4H-germanium in No. 194 / Tersoff (force field) / volume 22.6 Å³/atom; vs lab value: Ge (Fd-3m): volume 22.63 Å³/atom (298 K, diffraction)